Calculated properties

zinc-blende InP in F-43m; SevenNet-0 (machine-learned potential); compression modulus 58 GPa; vs observed: bulk modulus 71 GPa (from measured elastic constants)
Al3B2P2As3 in R3m, (11-20) face, 5.6 Å film; GGA-PBEsol (remark: doubtful: it includes the strain energy of another functional's geometry); specific surface energy 0.87 J m-2
ordered Hf0.5Ti0.5Si2 in Amm2; rev-vdW-DF2; electronic density of states near the Fermi level (within about 0.4 eV) 0.276 states/eV per atom
Re3S4Cl in P-1, sheet, 2 layers; HSE06@PBE; EA 5.01 eV
ordered Hf0.25Ti0.75 in P4/mmm; r2SCAN+SOC; electronic density of states near the Fermi level (within about 0.2 eV) 1.611 states/eV per atom
TaNaKAsO6 in F-43m; GGA-PBE; ρ_calc 6.003 g/cm3; average nearest-neighbor distance ⟨dNN⟩ 2.047 Å; length of lattice vector a 7.709 Å; average distance d_avg from Na to the 3 nearest atoms 2.726 Å; average distance d_avg from K to the 3 nearest atoms 2.726 Å
kalsilite (KAlSiO4) in P63, neutral Al interstitial, 42-atom cell; GGA-PBEsol; net spin magnetisation per cell 1 μB; largest local spin magnetic moment μ_spin 0.258 μB
SnSi4GeC4 in Cm; PET-OMAD-S (machine-learned potential); G_VRH 107.9 GPa; Hill Young's modulus EH 263.8 GPa; maximum zone-centre phonon frequency ω_max of the modelled cell 819.9 1/cm; SnSi4Ge5–SnSi4C5 mixing energy (Imm2 endmembers as reference) 162.8 meV/atom
WZrN2 in P-6; GGA-PBE; volume per atom 11.9 A^3/atom
Al4In3PAs6 in Cm; GGA-PBE; ρ_calc 4.339 g/cm3; average nearest-neighbor distance ⟨dNN⟩ 2.494 Å; length of lattice vector a 13.79 Å; b-axis lattice constant 4.163 Å; unit cell dimension c 12.51 Å; lattice angle β of the conventional cell 95.80 degrees
AlN in Fm-3m, (110) face, 15.7 Å film; LAK (remark: doubtful: it includes the strain energy of another functional's geometry); specific surface energy 3.43 J m-2
CaSb2, (010) film, about 9 Å thick; HSE03 (remark: doubtful: this k-mesh is coarse for a metal); vacuum work function 3.85 eV